{"compound": "VO (vanadium monoxide)", "space_group": "Pmmn, No. 59", "method": "r2SCAN+U", "calculated minimum direct band gap [eV]": 2.70}
{"compound": "Nb2AsO6F", "space_group": "Imma, No. 74", "method": "HSE06 hybrid DFT", "calculated minimum direct band gap [eV]": 3.10}
{"compound": "Hf2TiO6", "space_group": "C2/c, No. 15", "method": "HSE06 hybrid DFT", "calculated minimum direct band gap [eV]": 4.87}
{"compound": "eulytine (bismuth orthosilicate)", "method": "HSE06 hybrid DFT", "calculated minimum direct band gap [eV]": 5.40, "bandgap calculated with spin–orbit coupling (SOC) [eV]": 4.73, "experimental value": "optical gap = 4.35 eV (single crystal, transmission cut-off wavelength)"}
{"compound": "Hf2ON2", "space_group": "P1, No. 1", "method": "HSE06 hybrid DFT", "calculated minimum direct band gap [eV]": 3.29, "bandgap calculated with spin–orbit coupling (SOC) [eV]": 3.08, "ρ_calc [g/cm^3]": 10.48, "energy relative to competing phases [meV atom⁻¹]": 8}
{"compound": "HgBe2Se3", "space_group": "Cc, No. 9", "method": "HSE06 hybrid DFT", "calculated minimum direct band gap [eV]": 2.57, "ρ_calc [g/cm^3]": 6.18, "energy relative to competing phases [meV atom⁻¹]": 50}
{"compound": "scheelite-type silver pertechnetate", "method": "HSE06 hybrid DFT", "calculated minimum direct band gap [eV]": 2.92}
{"compound": "Sr3TiTa4O15", "space_group": "Pc, No. 7", "method": "r2SCAN meta-GGA", "calculated minimum direct band gap [eV]": 3.44}
{"compound": "Cu2ZnSiTe2S2", "space_group": "P1", "method": "HSE06 hybrid DFT", "calculated minimum direct band gap [eV]": 2.10}
{"compound": "Tl2GeSe3", "space_group": "P-1, No. 2", "method": "HSE06 hybrid DFT", "calculated minimum direct band gap [eV]": 1.98, "bandgap calculated with spin–orbit coupling (SOC) [eV]": 1.71, "experimental value": "band gap = 1.7 eV (triclinic)"}
{"compound": "ZnHfN2", "space_group": "P3m1, No. 156", "method": "HSE06 hybrid DFT", "calculated minimum direct band gap [eV]": 3.78, "bandgap calculated with spin–orbit coupling (SOC) [eV]": 3.31}
{"compound": "Ag2GeTeO6", "space_group": "R3, No. 146", "method": "HSE06 hybrid DFT", "calculated minimum direct band gap [eV]": 2.02}
{"compound": "CaSi2O5", "space_group": "Pbam, No. 55", "method": "HSE06 hybrid DFT", "calculated minimum direct band gap [eV]": 7.32, "ρ_calc [g/cm^3]": 3.84, "energy relative to competing phases [meV atom⁻¹]": 165}
{"compound": "Na2SiO3 (sodium metasilicate)", "space_group": "Cmc21, No. 36", "method": "HSE06 hybrid DFT", "calculated minimum direct band gap [eV]": 6.06}
{"compound": "BaAg2GeS4", "space_group": "I-42m", "method": "HSE06 hybrid DFT", "calculated minimum direct band gap [eV]": 2.09}
{"compound": "NaTl2MoF6", "space_group": "Fm-3m, No. 225", "method": "r2SCAN+U", "calculated minimum direct band gap [eV]": 3.02}
{"compound": "chalcopyrite copper aluminium diselenide", "method": "B3LYP", "calculated minimum direct band gap [eV]": 2.43, "bandgap calculated with spin–orbit coupling (SOC) [eV]": 2.39, "ρ_calc [g/cm^3]": 4.50, "energy relative to competing phases [meV atom⁻¹]": -72, "experimental value": "band gap = 2.6 eV, band gap = 2.71 eV (chalcopyrite), density = 4.7 g/cm³ (chalcopyrite)"}
{"compound": "cubic barium cerate", "method": "HSE06 hybrid DFT", "calculated minimum direct band gap [eV]": 4.54, "ρ_calc [g/cm^3]": 6.24, "energy relative to competing phases [meV atom⁻¹]": 44, "experimental value": "BaCeO3 (Pnma): band gap = 4.1 eV (optical absorption); BaCeO3 (tetragonal): density = 6.363 g/cm³"}
{"compound": "Sr3CdO4", "space_group": "Pm-3m, No. 221", "method": "r2SCANh", "calculated minimum direct band gap [eV]": 2.01, "ρ_calc [g/cm^3]": 5.69, "energy relative to competing phases [meV atom⁻¹]": 41}
{"compound": "Bi3InTe6", "space_group": "R3m", "method": "HSE06 hybrid DFT", "calculated minimum direct band gap [eV]": 0.95}
{"compound": "Ag2ZnSnS4", "space_group": "I-42m", "method": "HSE06 hybrid DFT", "calculated minimum direct band gap [eV]": 1.34, "bandgap calculated with spin–orbit coupling (SOC) [eV]": 1.33}
{"compound": "KPrSiSe4", "space_group": "P21, No. 4", "method": "HSE06 hybrid DFT", "remark": "4f levels left out", "calculated minimum direct band gap [eV]": 3.09}
{"compound": "HgP2", "space_group": "P63/mmc", "method": "r2SCANh", "calculated minimum direct band gap [eV]": 0.86, "bandgap calculated with spin–orbit coupling (SOC) [eV]": 0.64, "ρ_calc [g/cm^3]": 6.14, "energy relative to competing phases [meV atom⁻¹]": 53}
{"compound": "CaHfN2", "space_group": "R-3m, No. 166", "method": "HSE06 hybrid DFT", "calculated minimum direct band gap [eV]": 2.34, "bandgap calculated with spin–orbit coupling (SOC) [eV]": 1.40}
{"compound": "LiRhSnO4", "space_group": "Imma, No. 74", "method": "HSE06 hybrid DFT", "calculated minimum direct band gap [eV]": 3.43, "bandgap calculated with spin–orbit coupling (SOC) [eV]": 3.42, "ρ_calc [g/cm^3]": 5.99, "energy relative to competing phases [meV atom⁻¹]": -26}
{"compound": "Ba5Bi3O", "space_group": "I4/mcm, No. 140", "method": "HSE06 hybrid DFT", "calculated minimum direct band gap [eV]": 0.44, "ρ_calc [g/cm^3]": 6.28, "energy relative to competing phases [meV atom⁻¹]": 6}
{"compound": "Sn2Sb2Se5", "space_group": "P-3m1, No. 164", "method": "HSE06 hybrid DFT", "calculated minimum direct band gap [eV]": 0.21}
{"compound": "Sr2SeS", "space_group": "R-3m, No. 166", "method": "HSE06 hybrid DFT", "calculated minimum direct band gap [eV]": 3.73, "bandgap calculated with spin–orbit coupling (SOC) [eV]": 3.05}
{"compound": "AlTa2O6", "space_group": "Cmmm, No. 65", "method": "r2SCAN0", "calculated minimum direct band gap [eV]": 2.36, "ρ_calc [g/cm^3]": 8.47, "energy relative to competing phases [meV atom⁻¹]": 38}
{"compound": "pseudobrookite-type Sc2TiO5", "method": "HSE06 hybrid DFT", "calculated minimum direct band gap [eV]": 5.03}
{"compound": "AlGeTe3", "space_group": "P-31m, No. 162", "method": "HSE06+D3", "calculated minimum direct band gap [eV]": 1.55, "ρ_calc [g/cm^3]": 5.78, "energy relative to competing phases [meV atom⁻¹]": -18}
{"compound": "Ag2In2SiSe6", "space_group": "Cc, No. 9", "method": "HSE06 hybrid DFT", "calculated minimum direct band gap [eV]": 1.42, "experimental value": "band gap = 1.76 eV (100 K, optical absorption edge)"}